Simulation summary

PET-MAD-S 1.6+D3(BJ) (machine-learned potential) run on triclinic arsenic(III) sulfide (As2S3) (space group P-1) finished: V/N = 25 Å3/atom [experiment: volume = 24.42 Å³/atom (diffraction)]
optPBE-vdW run on BaSr3Cd4Bi4S2 (space group Amm2), at 6 GPa finished: V/N = 29 Å3/atom